First-principles data

Formula & Symmetry & System & lab value & Method & Remark & Result \\
\hline
CdNa$_2$S$_2$ & P$\bar{1}$ & - & - & DFT (r2SCAN) & - & volume per atom 23.2 Å3/atom \\
Cr$_2$TlSbO$_6$ & R$\bar{3}$ & - & - & hybrid DFT (HSE06) & - & calculated minimum vertical gap between the valence and conduction bands 4.53 eV \\
stibioclaudetite (SbAsO3) & P21/c & - & - & r²SCAN+D4 & - & density 5.05 g/cc; signed distance to the hull of all other phases (positive above) -17 meV/atom \\
Be$_2$TaSi$_2$ & I4/mmm & - & - & DFT (r2SCAN) & - & net magnetization 0.00 μB per atom \\
Ru$_2$Ca$_2$NaSi$_2$ & I4/mmm & - & - & DFT (r2SCAN) & - & volume per atom 23.3 Å3/atom \\
ordered Rb$_{0.5}$Na$_{2.5}$Bi & P3m1 & - & - & r²SCAN+rVV10 & - & volume per atom 34.0 Å3/atom \\
HgNa$_2$O$_2$ & I4/mmm & - & - & DFT (r2SCAN) & - & density 6.06 g/cc; signed distance to the hull of all other phases (positive above) -143 meV/atom; cohesive energy (E$_{coh}$) 2.87 eV/atom \\
ordered Hg$_{0.5}$Cd$_{0.5}$Se & Pna2$_1$ & - & - & hybrid DFT (HSE06) & - & calculated minimum vertical gap between the valence and conduction bands 0.72 eV \\
Y$_2$CaTe$_4$ & R$\bar{3}$m & - & - & DFT (PBE) & - & net magnetization 0.00 μB per atom \\
CoBi$_2$O$_6$ & P4$_2$/mnm & - & - & r²SCAN+U & - & formation energy -1.09 eV/atom \\
double perovskite OsScBa$_2$O$_6$ & - & - & - & DFT (r2SCAN) & - & energy release (−ΔE) on reactive uptake of CO$_2$ 1.29 eV per molecule; gravimetric CO$_2$ uptake in the first step 10.9 % \\
CrMoO4 & Cmmm & - & - & r²SCAN+U & - & volume per atom 10.6 Å3/atom \\
CuLi$_4$Cl$_5$ & C2/m & - & - & hybrid DFT (HSE06) & - & calculated E$_{gap}$ 4.67 eV \\
Ni9O10 & P-1 & - & - & r²SCAN+U & - & density 6.39 g/cc; DOS at E$_F$ 0.11 per eV per atom \\
Ag$_2$Se & Cmcm & - & Ag2Se (P212121): volume = 19.80 Å³/atom (diffraction) & DFT (r2SCAN) & - & volume per atom 19.2 Å3/atom \\
LuAsO$_3$ & R$\bar{3}$ & - & - & hybrid DFT (HSE06) & - & calculated E$_{gap}$ 4.51 eV \\
LaZnNTe & Pna21 & gap: HSE06, wavelength: 589, thickness: 500 & - & r²SCAN with independent particles and HSE06's gap, where absorption reaches 1 per μm & by direct transitions alone, 0.35 eV above the indirect gap & threshold energy hν for an absorption coefficient of 1 per micron 2.38 eV \\
AlNi$_2$NaO$_6$ & P2/m & - & - & r²SCAN+rVV10 & - & calculated minimum vertical gap between the valence and conduction bands 1.91 eV \\
Cs2RbInCl6 & Fm-3m & - & - & r²SCAN+rVV10 & - & density 3.32 g/cc; signed distance to the hull of all other phases (positive above) 29 meV/atom; cohesive energy (E$_{coh}$) 3.32 eV/atom \\
cubic perovskite HgCsF$_3$ & Pm$\bar{3}$m & - & - & DFT (r2SCAN) & - & modulus of rigidity (G) 19 GPa; Young's modulus 52 GPa \\
Nb$_2$MgN$_4$ & Fd$\bar{3}$m & - & - & DFT (r2SCAN) & - & density 5.19 g/cc; signed distance to the hull of all other phases (positive above) 42 meV/atom; cohesive energy (E$_{coh}$) 5.92 eV/atom \\
chalcostibite CuSbS$_2$ & Pnma & - & - & DFT (PBE) & - & net magnetization 0.00 μB per atom \\
ordered K$_{1.5}$Na$_{0.5}$PtAs$_2$ & Pmmn & - & - & r²SCAN+rVV10 & - & formation energy -0.59 eV/atom \\
ordered Cs$_{0.5}$K$_{2.5}$OI & Cmmm & - & - & DFT (r2SCAN) & - & density 3.22 g/cc; signed distance to the hull of all other phases (positive above) 24 meV/atom; cohesive energy (E$_{coh}$) 2.71 eV/atom \\
MnRb$_2$Br$_4$ & I4/mmm & - & - & r²SCAN+U & - & calculated E$_{gap}$ 3.98 eV \\
Mn$_2$O$_4$H & P2$_1$ & - & - & r²SCAN+U & - & density 4.75 g/cc; signed distance to the hull of all other phases (positive above) 43 meV/atom; DOS at E$_F$ 0.14 per eV per atom \\
Ba3MnO5 & I4/mcm & - & - & DFT (PBE) & - & density 5.73 g/cc; signed distance to the hull of all other phases (positive above) 8 meV/atom; cohesive energy (E$_{coh}$) 5.19 eV/atom \\
BaRb$_4$S$_3$ & Imm2 & - & - & DFT (r2SCAN) & - & density 2.83 g/cc; signed distance to the hull of all other phases (positive above) 84 meV/atom; cohesive energy (E$_{coh}$) 3.17 eV/atom \\
Eu3GeS4Br2 & R3 & - & - & r²SCAN+rVV10 & - & density 4.79 g/cc; signed distance to the hull of all other phases (positive above) 138 meV/atom; cohesive energy (E$_{coh}$) 4.35 eV/atom \\
NbRe2B6 & Cmcm & - & - & DFT (r2SCAN) & - & modulus of rigidity (G) 259.9 GPa; Young's modulus 612 GPa \\
GdLi$_3$Br$_6$ & C2 & - & - & r²SCAN+rVV10 & the magnetic order is undecided & net magnetization 0.70 μB per atom \\
MnBaCs$_4$Te$_4$ & I$\bar{4}$ & - & - & DFT (PBE) & - & volume per atom 49.5 Å3/atom \\